[PBEsol] HfMo2Si2C5 (R3m): average volume per atom = 12.3 Å³ per atom
[MVS] orthorhombic Bi2SiO5 (Cmc21), (100) biaxial strain, ε = -1%: calculated band gap = 3.65 eV
[r²SCAN] Al5C3N (P63mc), under uniaxial strain of +1% in the [11-20] direction: low-frequency dielectric constant = 14.2
[PET-MAD-S 1.6 (machine-learned potential)] Mg5Se2Te3 (R3m): C44 = 13.14 GPa, νH = 0.330, polycrystalline longitudinal sound velocity = 4.079 km s⁻¹, isotropic aggregate VS = 2.056 km s⁻¹, Debye temperature from elastic constants = 219.4 K
[r2SCAN+SOC] WNbSiC3 (P3m1), (10-10) biaxial strain, ε = +0.8%: calculated band gap = 0.00 eV
[PBEsol] chalcopyrite AgAlSe2 (I-42d), -1% uniaxial strain along [001]: average volume per atom = 24.0 Å³ per atom; vs experiment: unstrained AgAlSe2 (I-42d): volume = 23.83 Å³/atom (diffraction)
[PBEsol] Pb4SnGe5 (R3m): density of electronic states g(E) within roughly 0.2 eV on either side of the Fermi level = 0.145 states/eV per atom
[r2SCAN+rVV10] MnBaGe (P4/nmm) (remark: doubtful: this method may have relaxed the cell to another structure than the given one): average volume per atom = 31.2 Å³ per atom; vs experiment: volume = 26.93 Å³/atom (diffraction)
[PET-OMat-S (machine-learned potential)] NiTaTi2 (P4/mmm), at the lattice parameters of Ti2MoNi (remark: without LO-TO splitting): highest-frequency Γ mode without LO–TO splitting = 285 cm-1
[BLYP] TiNa2F6 (P-62m) (remark: doubtful): hole effective mass mh* harmonically averaged over directions = 6.006 m_e
[rMS-RPBEl] Al3PtRu2 (P4/mmm): density of electronic states g(E) within roughly 0.2 eV on either side of the Fermi level = 0.434 states/eV per atom
[r²SCAN] WP (P63/mmc), starting prototype: NiAs: density of electronic states g(E) within roughly 0.2 eV on either side of the Fermi level = 0.358 states/eV per atom, Fermi velocity averaged over the Fermi surface = 7.142 10⁵ m/s, Drude plasma energy ħω_p averaged over directions = 6.094 eV, ħω_p,ab = 5.414 eV, ωp ∥ c = 7.265 eV, ρ0λ averaged over transport directions = 10.39 10⁻¹⁶ Ω m²
[PBEsol] Pd3Zn2Sr (P6/mmm): Debye temperature from elastic constants = 319.3 K
[r2SCAN+D3(BJ)] MgSiAs2 (Pna21): ⟨ε∞⟩ = 8.591, long-wavelength refractive index n∞ averaged over polarisation directions = 2.931
[SG4] Ni2HfSi2 (I4/mmm): average volume per atom = 13.2 Å³ per atom
[r2SCAN+SOC] Pt5AlGa (P4/mmm): average volume per atom = 15.6 Å³ per atom
[rVV10] N2S3O (Cc), at 8 GPa: average volume per atom = 14.3 Å³ per atom
[mTASK] ZrIn2ZnN4 (I-4): calculated Eg^dir = 2.705 eV
[LDA] KTl2Br3 (Immm): calculated band gap = 2.51 eV
[r2SCAN50] SnCd2Se2S2 (Fmm2) (remark: doubtful: it includes the strain energy of another functional's geometry): Cd2SnSe4–Cd2SnS4 mixing energy (I-42m endmembers as reference) = 1.333 meV atom⁻¹
[vdW-DF2] NiPd2Ta (P4/mmm), (001) biaxial strain, ε = -3.6%: density of electronic states g(E) within roughly 0.2 eV on either side of the Fermi level = 1.867 states/eV per atom, Fermi velocity averaged over the Fermi surface = 1.468 10⁵ m/s, spin polarization ratio near the Fermi energy = 19.71 %, largest local spin magnetic moment μ_spin = 0.220 μ_B, E_strain = 32.70 meV atom⁻¹, ⟨σ∥⟩ (tension positive) = -9.645 GPa
[r2SCAN+D3(BJ)] SnZr2S5Te (P1): average electron effective mass = 0.55 m_e
[PET-MAD-S 1.6 (machine-learned potential)] In4YN5 (I-4m2): Voigt–Reuss–Hill shear modulus = 46.44 GPa, modulus of elasticity (Hill average) = 124.5 GPa, C11 = 220.4 GPa, C12 = 60.69 GPa, C13 = 112.5 GPa, C33 = 159.5 GPa
[HSE06+D3(BJ)] Zr2SSe2Te (Cm), under uniaxial strain of -1% in the [010] direction: average volume per atom = 24.5 Å³ per atom
[HSE06] AgIn3Au2 (P-4m2): density of electronic states g(E) within roughly 0.2 eV on either side of the Fermi level = 0.319 states/eV per atom
[r²SCAN] LiRbBr2 (Immm), under uniaxial strain of +0.75% in the [100] direction: first-shell Br bond distance (max.) = 2.580 Å, mean transverse strain ε_trans = -0.198 %
[vdW-DF-cx] SrN3F (P21/m): heat of formation = -1.64 eV/atom
[PBEsol] BiNiLa (P63/mmc), at the lattice parameters of LaNiSb: magnetic moment = 0.00 μ_B/atom
[PBEsol] Al4PAs3 (Pm): hole effective mass mh* harmonically averaged over directions = 0.315 m_e, Voigt–Reuss–Hill shear modulus = 39.42 GPa, modulus of elasticity (Hill average) = 100.8 GPa, νH = 0.278, HV (empirical estimate) = 5.953 GPa
[PBE0-1/3+SOC] CaBa2Cl6 (P-62m): average volume per atom = 26.7 Å³ per atom
[HLE17] AlNaRb2H6 (Fm-3m): calculated band gap = 3.87 eV
[PBE0] Mg2PbH6 (P4/mmm): calculated band gap = 2.80 eV